Simulation summary

formula	symmetry	system	measured	functional	remark	result
TaRhRu2	I-4m2	-	-	MS1	-	E_form -0.30 eV atom⁻¹
Sc2Ni8AlIn	Immm	-	-	MACE-MPA-0 (machine-learned potential)	-	E_form -0.37 eV atom⁻¹
CdZn2STe2	I-4m2	+1.5% uniaxial strain parallel to [001]	-	vdW-DF-C09	-	lowest optical phonon frequency at Γ (imaginary shown as negative) 20.78 cm-1
BSi2As	I-42d	+1.5% biaxial strain parallel to (001), zero out-of-plane strain	-	GGA-PBEsol	without LO-TO splitting	maximum zone-center phonon frequency (no LO-TO splitting) 714 cm-1
Ba10SrLa	I4/mmm	-	-	PBEsol+SOC	-	N(E) within ~0.4 eV of EF 1.468 states/eV per atom
TiCu	Pmma	-	-	GGA-PBEsol	-	total magnetic moment per atom 0.12 μB per atom
CuRhPt2Al4	P4mm	-	-	SOGGA11	-	E_form -0.82 eV atom⁻¹
La4PAsSb2	P2/m	-	-	GGA-PBEsol	-	Debye temperature from elastic wave velocities 256.1 K
NiCu3	Pm-3m	lattice fixed to that of PtCu3	-	HSE	-	N(E) within ~0.2 eV of EF 0.350 states/eV per atom; largest single-site spin moment (m_max) 0.094 μ_B
HfTaGaC	P-3m1	under biaxial strain of +1% in the (11-20) plane	-	HSE	-	N(E) within ~0.2 eV of EF 0.235 states/eV per atom; energy relative to the unstrained structure 3.549 meV atom⁻¹; direction-averaged in-plane stress σip (positive for tension) 3.669 GPa
LaPd2B2C	I4/mmm	-	a = 3.95, c = 10.24 Å (polycrystal, powder X-ray diffraction)	r²SCAN	-	D_calc 7.929 g/cc; mean nearest-neighbour (NN) spacing 1.959 Å; a-axis lattice constant 3.959 Å; lattice constant c 10.30 Å; mean distance d_avg of the 4 nearest atoms from the Pd site 2.264 Å
Mg3SSeTe	Imm2	-	-	PET-OMat-S (machine-learned potential)	-	cell volume per atom 27.9 Å^3/atom
Y2CN2O2	P-3m1	-	-	LDA	-	E_form -2.49 eV atom⁻¹
Ni3V2O8	P-1	-	Ni3V2O8 (Cmce): volume = 10.65 Å³/atom (diffraction)	GGA-PBEsol	-	cell volume per atom 11.2 Å^3/atom
Zn4HgO5	I4/m	-	-	LDA	without LO-TO splitting	maximum zone-center phonon frequency (no LO-TO splitting) 577 cm-1
In4GaP2Sb3	R3m	under biaxial strain of +1.6% in the (0001) plane	-	r²SCAN	-	lowest optical phonon frequency at Γ (imaginary shown as negative) 28.70 cm-1
cubic dicalcium silicide	-	-	-	HSE	-	lowest optical phonon frequency at Γ (imaginary shown as negative) 195.6 cm-1
LaRh2Cu4	I4/mmm	-	-	GGA-PBEsol	-	E_form -0.17 eV atom⁻¹
Zn2GaNO2	Cmc21	-	-	sX-LDA	-	calculated bandgap 2.50 eV
Y2Sc2AlN5	R3m	-	-	CAM-B3LYP+SOC	-	B0 205 GPa
YCoAl2	Cmcm	-	-	GGA-PBEsol	-	cell volume per atom 17.2 Å^3/atom
ScTi5W2Zn4	I4/mmm	-	-	r2SCAN+D3(BJ)-ATM	-	E_form -0.21 eV atom⁻¹
Cs4Sn3PbSb4	P3m1	under biaxial strain of -2.4% in the (10-10) plane	-	evGW@r2SCAN	-	calculated minimum vertical band gap 0.395 eV
AgCuAl2Te4	I-42m	-	-	r²SCAN	-	CBM effective mass 0.14 m_0
aluminum monosulfide (AlS)	Pnnm	-	-	r2SCAN0	-	calculated bandgap 3.43 eV
Cu3AuF8	C2/m	-	-	HSE06+D3(BJ)	not the ground state	total magnetic moment per atom 0.17 μB per atom
Ti4Ta4Se3S	I4mm	-	-	vdW-DF3-opt2	-	calculated bandgap 0.00 eV
Sn4SiGe5	Imm2	-	-	r²SCAN	-	cell volume per atom 27.2 Å^3/atom
HgBiOSe	C2	-	-	MACE-MPA-0 (machine-learned potential)	doubtful	lowest optical phonon frequency at Γ (imaginary shown as negative) 12.33 cm-1
Al3P2Sb	P3m1	-2.4% uniaxial strain parallel to [11-20]	-	TPSS	-	energy relative to the unstrained structure 4.762 meV atom⁻¹; stress along the uniaxial loading direction (positive for tension) -2.695 GPa
NaSr2AcTeSe3	Pm	-	-	HSE	-	average bond length from Te to its 6 closest atoms 3.245 Å; average bond length from Se to its 6 closest atoms 3.157 Å
ZnAlBO4	I-4	+1.6% biaxial strain parallel to (001), zero out-of-plane strain	-	PET-OMAD-S (machine-learned potential)	-	energy relative to the unstrained structure 5.397 meV atom⁻¹; direction-averaged in-plane stress σip (positive for tension) 5.190 GPa